First-principles data

PBEsol run on 1T-palladium ditelluride, +1.5% biaxial strain in the (10-10) plane finished: V/N = 24.4 Å3/atom [experimental value: unstrained PdTe2 (P-3m1): volume = 23.90 Å³/atom (113 K, diffraction)]
r2SCAN+rVV10 run on GeBi2Te4 in I-4m2 finished: V/N = 33.1 Å3/atom [experimental value: GeBi2Te4 (R-3m): volume = 29.61 Å³/atom (diffraction)]
r2SCAN+D3(BJ) run on C14H16Cu2N8S4 in P-1, at 2 GPa finished: V/N = 9.7 Å3/atom [experimental value: C14H16Cu2N8S4 (P-1) at ambient pressure: volume = 11.05 Å³/atom (100 K, diffraction)]
MACE-MPA-0 (machine-learned potential) run on CsScH2P2O8 in P21/c, +3% uniaxial strain along [100] finished: V/N = 13.8 Å3/atom [experimental value: unstrained CsScH2P2O8 (P21/c): volume = 12.88 Å³/atom (295 K, diffraction)]
MACE-MPA-0 (machine-learned potential) run on ZnCdAl4O8 in F-43m, at 8 GPa finished: V/N = 9.9 Å3/atom
PET-MAD-S 1.6 (machine-learned potential) run on BaCrO4 (barium chromate(VI)) in I41/a, -0.5% uniaxial strain along [100] finished: V/N = 15.6 Å3/atom [experimental value: unstrained BaCrO4 (Pnma): volume = 15.38 Å³/atom (diffraction)]
PBEsol run on MoRuCo in Amm2, +0.5% biaxial strain in the (001) plane finished: V/N = 12.9 Å3/atom
PBEsol run on Ba2AuZn2Sb3 in P63/mmc, at 0.5 GPa finished: V/N = 28.7 Å3/atom